{"formula": "Cs2ZnSnTe4", "sg": "I-42m, no. 121", "xc": "HSE", "remark": "without LO-TO splitting", "highest zone-center phonon frequency [cm⁻¹]": 203}
{"formula": "Ga6Si5", "sg": "R-3c, no. 167", "case": "with the lattice vectors of Al6Si5", "xc": "HSE", "remark": "without LO-TO splitting", "highest zone-center phonon frequency [cm⁻¹]": 421}
{"formula": "Na2TlInBr4", "sg": "P2/m", "case": "+1.5% uniaxial strain along [100]", "xc": "MACE-MPA-0 (machine-learned potential)", "remark": "without LO-TO splitting", "highest zone-center phonon frequency [cm⁻¹]": 140}
{"formula": "LiGa3As2Te2", "sg": "P-4m2, no. 115", "xc": "PET-OMat-S (machine-learned potential)", "remark": "without LO-TO splitting", "highest zone-center phonon frequency [cm⁻¹]": 347}
{"formula": "WNi3", "sg": "I4/mmm", "xc": "GGA-PBEsol", "remark": "without LO-TO splitting", "highest zone-center phonon frequency [cm⁻¹]": 269}
{"formula": "4Hb-tantalum disulfide", "sg": "P6_3/mmc, no. 194", "case": "(0001)-plane biaxial strain: +1%", "xc": "rVV10", "remark": "without LO-TO splitting", "highest zone-center phonon frequency [cm⁻¹]": 375, "lab value": "unstrained TaS2 (2H, P63/mmc): highest zone-centre phonon 400 cm⁻¹ (Raman spectroscopy)"}
{"formula": "MgAgZn2", "sg": "P4/mmm", "case": "on the lattice of MgPdZn2", "xc": "HISS", "remark": "without LO-TO splitting", "highest zone-center phonon frequency [cm⁻¹]": 292}
{"formula": "ordered Sn0.125Ge0.125Si0.75", "sg": "Pmm2, no. 25", "case": "at p = 4 GPa", "xc": "GGA-PBEsol", "remark": "without LO-TO splitting", "highest zone-center phonon frequency [cm⁻¹]": 500}
{"formula": "B2CTe", "sg": "I-42d, no. 122", "xc": "PET-OMat-S (machine-learned potential)", "remark": "without LO-TO splitting", "highest zone-center phonon frequency [cm⁻¹]": 834}
{"formula": "Rb3YCl6", "sg": "R-3, no. 148", "case": "with the lattice vectors of Rb3LaCl6", "xc": "HSE", "remark": "without LO-TO splitting", "highest zone-center phonon frequency [cm⁻¹]": 248}
{"formula": "Al2Ga2P2NSb", "sg": "Pmm2, no. 25", "xc": "PET-OMAD-S (machine-learned potential)", "remark": "without LO-TO splitting", "highest zone-center phonon frequency [cm⁻¹]": 508}
{"formula": "PbGe9", "sg": "Cm", "xc": "r²SCAN", "remark": "without LO-TO splitting", "highest zone-center phonon frequency [cm⁻¹]": 283}
{"formula": "Hf2TaSe3Te3", "sg": "P3m1, no. 156", "case": "(0001)-plane biaxial strain: -3%", "xc": "r²SCAN+D3(BJ)", "remark": "without LO-TO splitting", "highest zone-center phonon frequency [cm⁻¹]": 244}
{"formula": "Li4TiS4", "sg": "I-42m, no. 121", "xc": "r²SCAN", "remark": "without LO-TO splitting", "highest zone-center phonon frequency [cm⁻¹]": 500}
{"formula": "Li2TlGaTe4", "sg": "I-4", "xc": "r²SCAN+D3(BJ)", "remark": "without LO-TO splitting", "highest zone-center phonon frequency [cm⁻¹]": 350}
{"formula": "cooperite (platinum(II) sulfide)", "xc": "rev-vdW-DF2", "remark": "without LO-TO splitting", "highest zone-center phonon frequency [cm⁻¹]": 463}
{"formula": "Sr2Si3GeO10", "sg": "P-1, no. 2", "xc": "r²SCAN", "remark": "without LO-TO splitting", "highest zone-center phonon frequency [cm⁻¹]": 972}
{"formula": "Mg2AlBiO6", "sg": "R3, no. 146", "xc": "r²SCAN", "remark": "without LO-TO splitting", "highest zone-center phonon frequency [cm⁻¹]": 637}
{"formula": "L12-ordered Fe3Pt", "xc": "GGA-PBEsol", "remark": "without LO-TO splitting", "highest zone-center phonon frequency [cm⁻¹]": 291}
{"formula": "B20 CoSi", "sg": "P213", "case": "+1.2% uniaxial strain along [110]", "xc": "GFN1-xTB (tight binding)", "remark": "without LO-TO splitting", "highest zone-center phonon frequency [cm⁻¹]": 412, "lab value": "unstrained CoSi (P213): highest zone-centre phonon 420 cm⁻¹ (single crystal, infrared reflectivity)"}
{"formula": "Hf2Ti2O", "sg": "P4/mmm, no. 123", "xc": "rev-vdW-DF2", "remark": "without LO-TO splitting", "highest zone-center phonon frequency [cm⁻¹]": 487}
{"formula": "TiZn2Si", "sg": "P4/mmm, no. 123", "case": "(001)-plane biaxial strain: +2%, cell clamped out of plane", "xc": "DFT-LDA", "remark": "without LO-TO splitting", "highest zone-center phonon frequency [cm⁻¹]": 316}
{"formula": "Mg6In2N", "sg": "Fm-3m, no. 225", "xc": "PET-OMAD-S (machine-learned potential)", "remark": "without LO-TO splitting", "highest zone-center phonon frequency [cm⁻¹]": 437}
{"formula": "MgHfRuPt", "sg": "F-43m, no. 216", "xc": "PET-MAD-S 1.6 (machine-learned potential)", "remark": "without LO-TO splitting", "highest zone-center phonon frequency [cm⁻¹]": 286}
{"formula": "Nb3As", "sg": "Pm-3n, no. 223", "xc": "HSEsol", "remark": "without LO-TO splitting", "highest zone-center phonon frequency [cm⁻¹]": 286}
{"formula": "HfCrC", "sg": "P3m1, no. 156", "xc": "GGA-PBEsol", "remark": "without LO-TO splitting", "highest zone-center phonon frequency [cm⁻¹]": 617}
{"formula": "FrCdCl3", "sg": "Pm-3m", "case": "+1.5% shear strain between [110] and [001]", "xc": "SG4", "remark": "without LO-TO splitting", "highest zone-center phonon frequency [cm⁻¹]": 222}
{"formula": "CdInGaTe2S2", "sg": "P1, no. 1", "xc": "r²SCAN", "remark": "without LO-TO splitting", "highest zone-center phonon frequency [cm⁻¹]": 323}
{"formula": "BaMgAsF", "sg": "P4/nmm, no. 129", "xc": "r²SCAN", "remark": "without LO-TO splitting", "highest zone-center phonon frequency [cm⁻¹]": 321}
{"formula": "WMoIrCo", "sg": "Pmmm, no. 47", "xc": "DFT-LDA", "remark": "without LO-TO splitting", "highest zone-center phonon frequency [cm⁻¹]": 240}
{"formula": "CuPbBi", "sg": "F-43m, no. 216", "xc": "DFT-LDA", "remark": "without LO-TO splitting", "highest zone-center phonon frequency [cm⁻¹]": 107}
{"formula": "Ag2CdSiSSe3", "sg": "Cm, no. 8", "case": "(001)-plane biaxial strain: -1%", "xc": "GGA-PBEsol", "remark": "without LO-TO splitting", "highest zone-center phonon frequency [cm⁻¹]": 466}